Calculations on tetragonal Hf3Nb5Ru4 (space group No. 139) with r2SCAN yield a volume per atom of 17.3 A^3/atom. With PBEsol+D3(BJ), we obtain for monoclinic Rb5HBr3F (space group No. 8) an electron effective mass of 0.68 mₑ. With vdW-DF-C09, we obtain for rhombohedral RbAuF6 (space group No. 148) a reciprocal of the direction-averaged inverse hole effective mass of 4.610 mₑ, a Voigt–Reuss–Hill shear modulus of 15.81 GPa, an E_Hill of 40.39 GPa, a C11 of 56.05 GPa and a C12 of 20.94 GPa. With PBEsol, we obtain for rhombohedral MgTe (space group No. 160) (at 0.5 GPa) a theoretical bandgap energy of 2.43 eV. Measurements on MgTe (phase not stated) at ambient pressure find a band gap of 3.5 eV (approximate value). Calculations on Cu2MnZrTe4 (space group Fmm2) with DD-PBE0 yield a maximum local spin moment of 4.291 μ_B. With HSE06, we obtain for Ti5AlC2 (space group P-6m2) (remark: doubtful: it includes the strain energy of another functional's geometry) a ΔHf of -0.70 eV/atom. Calculations on hexagonal CaIrB (space group No. 187) with PBEsol yield a minimum optical phonon frequency ω_min at the Γ point (imaginary modes negative) of 133.0 cm^-1, a phonon resistivity ρph perpendicular to c at T = 300 K of 9.922 μΩ·cm, a ρph(300 K) along c of 39.49 μΩ·cm, a dimensionless electron–phonon coupling λel-ph of 0.301 and an electron mean free path at 300 K of 12.43 nm. Calculations on cubic ScHfIrAg (space group No. 216) with PBEsol yield a volume per atom of 17.8 A^3/atom. With HSE06, we obtain for rhombohedral NaAgGa2O4 (space group No. 166) (2 + 2 superlattice) a median of the optical transition energies of 7.712 eV. With PBEsol, we obtain for pyrite-type RuO2 a volume per atom of 9.3 A^3/atom. Measurements on RuO2 (P42/mnm) find a volume of 10.46 Å³/atom (diffraction). With MEAM (force field), we obtain for PdAl (space group P213) a volume per atom of 13.6 A^3/atom. Calculations on monoclinic Ba2N2H (space group No. 15) with PBEsol (remark: without LO-TO splitting) yield a maximum zone-center phonon frequency (no LO-TO splitting) of 1333 cm^-1. With GFN1-xTB (tight binding), we obtain for trigonal In6PAs4Sb (space group No. 156) (remark: without LO-TO splitting) a maximum zone-center phonon frequency (no LO-TO splitting) of 325 cm^-1. With r2SCAN, we obtain for orthorhombic Ta2TiFe3Co3Si3 (space group No. 44) a ΔHf of -0.43 eV/atom. Calculations on tetragonal NiGa2Se4 (space group No. 111) with r2SCAN (remark: doubtful: the run may have ended in a false, metastable or unconverged electronic or spin state) yield a minimum optical phonon frequency ω_min at the Γ point (imaginary modes negative) of -472.3 cm^-1. Calculations on ScInAlN3 (space group P3m1) (-1.5% uniaxial strain along [1-100]) with TPSS yield a theoretical min. direct gap of 2.209 eV. With PBEsol, we obtain for Ta3Te (space group Pm-3n) (remark: without LO-TO splitting) a maximum zone-center phonon frequency (no LO-TO splitting) of 229 cm^-1. Calculations on tetragonal Y3ZnCu2 (space group No. 123) with HSE06 yield a minimum optical phonon frequency ω_min at the Γ point (imaginary modes negative) of 71.48 cm^-1. With HSE06, we obtain for trigonal Ge3S2Se3Te (space group No. 156) a theoretical bandgap energy of 0.00 eV. Calculations on cubic NbRhSi (space group No. 216) with HLE17 yield a theoretical bandgap energy of 0.39 eV. With PET-OMat-S (machine-learned potential), we obtain for trigonal RbAlAsH (space group No. 156) a ΔHf of -0.46 eV/atom. With PET-OMat-S (machine-learned potential), we obtain for orthorhombic Ca2AuZn2 (space group No. 71) a bulk modulus of 45 GPa. Calculations on monoclinic Ca2P2O7 (space group No. 12) with MACE-MPA-0 (machine-learned potential) yield a volume per atom of 13.5 A^3/atom. As measured, Ca2P2O7 (P41) has a volume of 12.27 Å³/atom (diffraction). Calculations on RhCu7 (space group P4/mmm) with LDA yield a ΔHf of 0.02 eV/atom.